DFT results

compound & symmetry & functional & formation enthalpy [eV per atom] & measured \\
\hline
hexagonal Hg$_{3}$AsS$_{4}$Cl & P6$_{3}$mc, hexagonal & PBE0 & -0.33 & - \\
t-ZrO$_{2}$ & - & PBE+D3 & -3.46 & ZrO2 (phase not stated): formation enthalpy = -1100.6 kJ/mol, or -3.8023 eV/atom (298 K) \\
Cu3SbSe3 & Pnma & PBE & -0.13 & formation enthalpy = -164 kJ/mol (at 298 K, by electromotive force measurements) \\
trigonal CaMg$_{2}$Bi$_{2}$ & P$\bar{3}$m1, trigonal & r2SCAN & -0.70 & - \\